DFT results

Calculations on half-Heusler LaPdBi with optB88-vdW yield an E_form of -1.0 eV/atom.

With MACE-MPA-0 (a learned potential that was trained on PBE), at its own relaxed structure and not DFT's, we obtain for α-Cd3As2 in No. 142 an E_form of -0.1 eV/atom. Experiment gives it a formation enthalpy of -41.8 kJ/mol (298.15 K).

With revTPSS, we obtain for hemimorphite (Zn4Si2O7(OH)2·H2O) an E_form of -1.6 eV/atom. As measured, it has a formation enthalpy of -3865 kJ/mol for Zn4Si2H4O10, or -2.003 eV/atom (298.15 K, melt solution calorimetry).

Calculations on monoclinic Hg1 S8 Sb4 in No. 15 with r2SCAN+rVV10, corrected for spin-orbit coupling yield an E_form of -0.3 eV/atom.